Calculated properties

hybrid DFT (HSE06) run on AgInS2 (P3m1) (remark: doubtful: it includes the strain energy of another functional's geometry) finished: E_f = -0.5 eV/atom
DFT (r2SCAN) run on Cu7Si (Fm-3m), +1% uniaxial strain along [110] finished: mean atomic volume = 12 Å3/atom
DFT (r2SCAN) run on WS3 (P4/nmm) finished: calculated density = 3.845 g/cm³, average nearest-neighbour interatomic distance = 2.214 Å, cell parameter a = 6.332 Å, unit cell dimension c = 6.032 Å, average distance from S to the nearest atom = 2.248 Å
DFT (r2SCAN) run on NaKSe₆At₂ (R3) finished: computed bandgap = 1.3 eV
r2SCAN+D3(BJ) run on InCu2SiS4 (I-42m) finished: E_f = -0.6 eV/atom
r2SCAN+D3(BJ)-ATM run on Ga₂In₂PAs₃ (P3m1), 2 GPa finished: mean atomic volume = 24 Å3/atom
SG4 run on Y3Pd2Al (P4/mmm) finished: E_f = -0.7 eV/atom
DFT (r2SCAN) run on Ba3As2Sb (P-62m) finished: direction-averaged hole mass m_h (harmonic mean) = 0.693 m_0
DFT (r2SCAN) run on CuY₂Lu (P4/mmm), same cell size and shape as LaY₂Cu finished: phonon contribution to the basal-plane electrical resistivity at 300 K = 78.16 micro-ohm cm, c-axis electron-phonon resistivity at 300 K = 218.5 micro-ohm cm, electron-phonon coupling parameter = 0.798, electronic mean free path ℓ at 300 K = 1.824 nm
DFT (r2SCAN) run on Co₃TiScLu (C2/m) (remark: doubtful) finished: density of states N(E) averaged over approximately E_F ± 0.4 eV = 0.414 states/eV per atom, spin polarization near E_F = 34.61 %, highest spin magnetic moment among all atomic sites = 1.248 Bohr magnetons, formation energy referenced to the Cmmm phases of Sc₂TiCo₃ and Lu₂TiCo₃ = 7.840 meV atom⁻¹
MGGAC run on KInO2 (P-3m1) (remark: doubtful) finished: direction-averaged hole mass m_h (harmonic mean) = 1.656 m_0
LDA (VWN) run on ordered WSe₁.₅Te₀.₅ (P3m1) finished: computed smallest direct gap = 1.093 eV
RPA@r2SCAN run on RuNbTa₂ (Fm3̄m) finished: E_f = -0.3 eV/atom
r2SCAN+D4 run on chalcopyrite MgSiP2 (I-42d), +0.75% shear strain between [100] and [001] finished: orientationally averaged electronic relative permittivity ε_r,∞ = 7.715, zero-frequency electronic refractive index (directional average) = 2.778 [experimental value: unstrained MgSiP2 (I-42d): electronic permittivity = 7.622 (single crystal, along c, ellipsometry)]
hybrid DFT (HSE06) run on MgCa₄Sr (P4/mmm) finished: E_f = 0.0 eV/atom
WC run on CuHg₅ (P4/mmm) finished: density of states N(E) averaged over approximately E_F ± 0.2 eV = 0.337 states/eV per atom